{"compound": "Pd3Ni7", "space_group": "P-6m2", "method": "EAM (force field)", "bulk modulus [GPa]": 137}
{"compound": "CdSn7O8", "space_group": "Pmm2", "system": "neutral hydrogen at an interstitial site, supercell of 32 atoms", "method": "rVV10", "near-Fermi-level density of states (DOS, window half-width ≈ 0.4 eV) [states/eV per atom]": 0.109}
{"compound": "Ru3PtNi3Ge4", "space_group": "P3m1", "system": "neutral oxygen at an interstitial site, supercell of 33 atoms", "method": "HSE06", "near-Fermi-level density of states (DOS, window half-width ≈ 0.4 eV) [states/eV per atom]": 0.404}
{"compound": "ZrO2(001) slab", "space_group": "C2/m", "system": "13.0-Å-thick slab", "method": "r²SCAN", "ionization potential [eV]": 8.34}
{"compound": "ordered Ga0.8Al0.2P0.6As0.4", "space_group": "R3m", "method": "HSE06", "unit-cell parameter a [Å]": 3.926, "c-axis lattice parameter [Å]": 48.09, "calculated density [g/cc]": 4.257, "mean nearest-neighbour distance [Å]": 2.385, "smallest interatomic separation [Å]": 2.364}
{"compound": "MoN", "space_group": "P63/mmc", "system": "potassium-for-molybdenum substitution (site 1 of 2), 1 out of 16", "method": "r²SCAN", "unit-cell parameter a [Å]": 2.870, "c-axis lattice parameter [Å]": 11.45, "mean dopant-site bond length (CN = 6) [Å]": 2.364, "volume change per atom [%]": 2.197}
{"compound": "sillimanite (Al2SiO5)", "space_group": "Pnma", "system": "gold-for-aluminum substitution (4-fold site), 1 out of 8", "method": "HSE06", "calculated maximum bandgap in the neighbourhood of the Fermi energy [eV]": 3.973, "calculated occupied-unoccupied gap [eV]": 1.683, "measured": "undoped Al2SiO5 (Pnma): band gap 9.1 eV (single crystal, XPS valence edge plus core-level electron energy loss onset)"}
{"compound": "Mo3Te4", "space_group": "R-3", "system": "B substituting for Te (3-fold site), 1 in 16", "method": "PBEsol", "energy of substitution [eV]": 3.04}